r2SCAN+D3(BJ) run on AlB2N2P [Cm], neutral N vacancy defect (Vac_N) (next to 2 B), simulation box of 36 atoms finished: maximum displacement of a host atom from its unrelaxed position = 0.595 Å
GGA-PBE run on Ga5AlP3Sb3 [P3m1] finished: lattice parameter a = 4.128 Å, c-axis lattice parameter = 20.46 Å
GGA-PBE run on NbMoAs2 [Imm2], (100) surface plane, 6.7 Å thick film finished: electron work function = 4.27 eV
HSE06@PBE run on MgSiN2 [R3m], (11-20) surface plane, 6.2 Å thick film finished: calculated band gap Eg = 2.94 eV; vs observed: bulk MgSiN2 (Pna21): band gap = 5.6 eV (X-ray emission and absorption)
r²SCAN run on NbVCO [R3m], (11-20) surface, 7.6 Å film finished: surface energy = 2.53 J/m²
GGA-PBE run on ScRu3C [Pm-3m], substitutional Hf on the Sc site (Hf_Sc), with 12.5% hafnium finished: D(E) averaged from about 0.4 eV below to about 0.4 eV above EF = 0.632 states/eV per atom
GGA-PBE run on SnGe3 [P3m1], Al substituting for Ge (site 3 of 9), 1 in 27 (remark: doubtful: it includes the strain energy of another functional's geometry) finished: substitution energy E_sub = -0.04 eV
HSE run on ordered PbTe0.5S0.5 [R-3m], (11-20) surface plane, 4.4 Å thick film finished: ionization potential (IP) = 5.18 eV
r²SCAN run on Al3P2As [P3m1], (11-20) surface plane, 7.8 Å thick film finished: electron affinity = 4.32 eV
GGA-PBEsol run on HfZrTi2O8 [I-4], neutral Cu interstitial, 24-atom cell, from the pure elements finished: E_f = 4.24 eV
HSE06@PBE run on CdHgZnS3 [P3m1], (11-20) surface plane, 8.2 Å thick film finished: calculated band gap Eg = 2.30 eV
r²SCAN run on TiIrSi2 [P2_1/m], (001) surface plane, 6.0 Å thick film finished: D(E) averaged from about 0.2 eV below to about 0.2 eV above EF = 0.769 states/eV per atom
HSE run on GeSb2Te4 [R3m] (remark: doubtful: the step to a band edge, which was taken from another method's bands, may not hold here) finished: calculated smallest direct gap = 0.387 eV
GGA-PBE run on CoNi3Si8 [Pm-3m], substitutional Bi on the Si site (Bi_Si), on 1 of 16 sublattice sites finished: substitution energy E_sub = 3.10 eV
GFN1-xTB (tight binding) run on Si7C3 [Cm] (remark: doubtful: it relaxed to a cell whose proportions differ from the given one's by over 8%) finished: D(E) averaged from about 0.4 eV below to about 0.4 eV above EF = 0.135 states/eV per atom
r²SCAN run on AgP2BiSe6, neutral P vacancy defect (Vac_P) (site 1 of 2) in a sheet, 30-atom supercell, referenced to the pure elements (remark: doubtful: it includes the strain energy of another functional's geometry) finished: E_f = 3.04 eV
GGA-PBEsol run on LiBiF6 [R-3], substitutional Hf on the Bi site (Hf_Bi), on 1 of 4 sublattice sites (remark: doubtful: it includes the strain energy of another functional's geometry) finished: substitution energy E_sub = -7.70 eV
revPBE run on Ge6Si [C2/m], neutral Ge vacancy defect (Vac_Ge) (site 5 of 6), Ge-rich environment, 56 atoms per supercell (remark: doubtful: it includes the strain energy of another functional's geometry) finished: E_f = 1.70 eV
LDA run on Ca2NCl [P-3m1], substitutional C on the N site (C_N), on 1 of 9 sublattice sites (remark: doubtful: it includes the strain energy of another functional's geometry) finished: substitution energy E_sub = 5.26 eV
GGA-PBEsol run on BaN2 [C2/c], (010) surface plane, 8.7 Å thick film finished: surface energy = 0.65 J/m²
revTPSS run on ZnSe, (110) film, about 10 Å thick finished: ionization potential (IP) = 5.70 eV
HSE06@PBE run on Sn2SSe3 [Cm] finished: calculated smallest direct gap = 1.633 eV
GGA-PBE run on GeO2, (100) film, about 11 Å thick, with Se for the outermost O finished: electron work function = 4.59 eV
r²SCAN run on ordered W0.5Mo0.5C [P-6m2], (11-20) surface plane, 5.8 Å thick film finished: surface energy = 3.74 J/m²
rev-vdW-DF2 run on FeNbO2Se2 [P2/m] finished: average interlayer spacing = 5.686 Å
GGA-PBEsol run on AuAg3, (0001) slab, thickness ≈ 10 Å, Cu substituted for the outermost Ag finished: electron work function = 4.83 eV
PBE+D3(BJ) run on ordered Sb2Se0.5S2.5 [Cm], isolated sheet, layer count 3 finished: mean NN distance = 2.701 Å, height difference Δz between the highest and lowest atoms = 25.02 Å, average interlayer spacing = 9.189 Å
PET-OMat-S (machine-learned potential) run on KMgSb [P4/nmm], (100) surface plane, 14.5 Å thick film finished: surface energy = 0.40 J/m²
PBE+D3(BJ) run on S [Pbam] finished: volume per atom = 20.3 A^3/atom; vs observed: S (Fddd): volume = 25.32 Å³/atom (diffraction)
r2SCAN+rVV10 run on TiSnS3Se [P3m1], neutral Se-on-Sn antisite, 24-atom cell finished: calculated highest occupied to lowest unoccupied eigenvalue gap = 0.173 eV
PBE+D3(BJ) run on CdI2-type SnSe2 finished: calculated band gap Eg = 0.35 eV; vs observed: band gap = 1.0 eV (n-type)
GGA-PBE run on Pb3Si2C3, neutral C vacancy (site 1 of 3) in a sheet, 32-atom cell, from the pure elements finished: E_f = -1.90 eV